Compound; Symmetry; Functional; K0 [GPa]; lab value
monoclinic Pb3C2Ge; P21, no. 4; PET-MAD-S 1.6 (machine-learned potential); 64; -
orthorhombic Al7Cu4Ir; Pmmm, no. 47; MACE-MPA-0 (machine-learned potential); 110; -
cubic Si; Ia-3, no. 206; PET-OMAD-S (machine-learned potential); 85; bulk modulus = 117 GPa (Si-III (bc8), pressure derivative fixed at 5, compression)
ZrGe; Fm-3m; DFT-PBEsol; 124; -
tetragonal In4P2AsSb; P-42m, no. 111; MACE-MPA-0+D3(BJ) (machine-learned potential); 60; -
cubic Al4SbAs3; P-43m, no. 215; DFT-PBEsol; 67; -
tetragonal Hf2LaKO6; P4/mmm, no. 123; DFT-PBEsol; 179; -
rhombohedral Pd4Au; R-3m, no. 166; EAM (force field); 185; -
tetragonal Hf2CaSrO6; P4/mmm, no. 123; SevenNet-0+D3(BJ) (machine-learned potential); 170; -
monoclinic Y2GeSnO7; Cm, no. 8; MACE-MPA-0 (machine-learned potential); 96; -
Cd2AsI; R3m; PBE+D3(BJ); 26; -
AlN; P63/mmc; MACE-MPA-0 (machine-learned potential); 274; AlN (4-coordinated, P63mc): bulk modulus = 194 GPa
trigonal NbTaCN; P3m1, no. 156; DFT-PBEsol; 321; -
trigonal Al3CuPt; P3m1, no. 156; DFT-PBE; 124; -
rocksalt ZrC; Fm-3m, no. 225; DFT-PBEsol; 237; bulk modulus = 220 GPa (single crystal, 298 K)
tetragonal InY3N4; I4/mmm, no. 139; DFT-PBEsol; 168; -
monoclinic Sn4Cu3Au; P2/m, no. 10; MACE-MPA-0 (machine-learned potential); 71; -
fcc Pt; -; revPBE; 237; bulk modulus = 278 GPa
rhombohedral InBiSb2Te6; R3m, no. 160; DFT (LDA); 41; -
TaNbW2As8; Cm; PET-MAD-S 1.6 (machine-learned potential); 121; -
CoAl5; P2/m; PET-OMat-S (machine-learned potential); 100; -
Mg3SbH3; Pm-3m; DFT-PBEsol; 40; -
rhombohedral MoVTaC2; R3m, no. 160; PET-OMAD-S (machine-learned potential); 258; -
rhombohedral CdCs2S2O6; R-3m, no. 166; SevenNet-0+D3(BJ) (machine-learned potential); 31; -